Task: estimate the r²SCAN result for InAl3N4 [R3m].
Answer: volume per atom 11.6 A^3/atom

Q: What does PET-MAD-S 1.6+D3(BJ) (machine-learned potential) give for Au1 Cu1 Ga2 Se3 Te1 [No. 8]?
A: The volume per atom is 24.0 A^3/atom.

Task: estimate the LDA result for Pb3 S4 Sn1 [No. 166].
Answer: volume per atom 24.9 A^3/atom

Q: What does HSE06 give for rocksalt gallium monotelluride [No. 225] ((001)-plane biaxial strain: +2.25%)?
A: The volume per atom is 25.7 A^3/atom.
Measurements on unstrained GaTe (C2/m) find a volume of 29.94 Å³/atom (diffraction).

Task: estimate the vdW-DF3-opt2 result for zinc germanium diphosphide [No. 21].
Answer: volume per atom 19.9 A^3/atom
As measured, ZnGeP2 (I-42d) has a volume of 20.05 Å³/atom (diffraction).

Q: What does optB86b-vdW give for Br6 Ni1 Sr1 [No. 166]?
A: The volume per atom is 28.1 A^3/atom.

Task: estimate the r²SCAN result for Al1 Co5 Ta2 [No. 21] (uniaxially strained by +2.4% along [100]).
Answer: volume per atom 12.8 A^3/atom

Q: What does HSE06 give for Co5 Rh1 [No. 123]?
A: The volume per atom is 11.9 A^3/atom.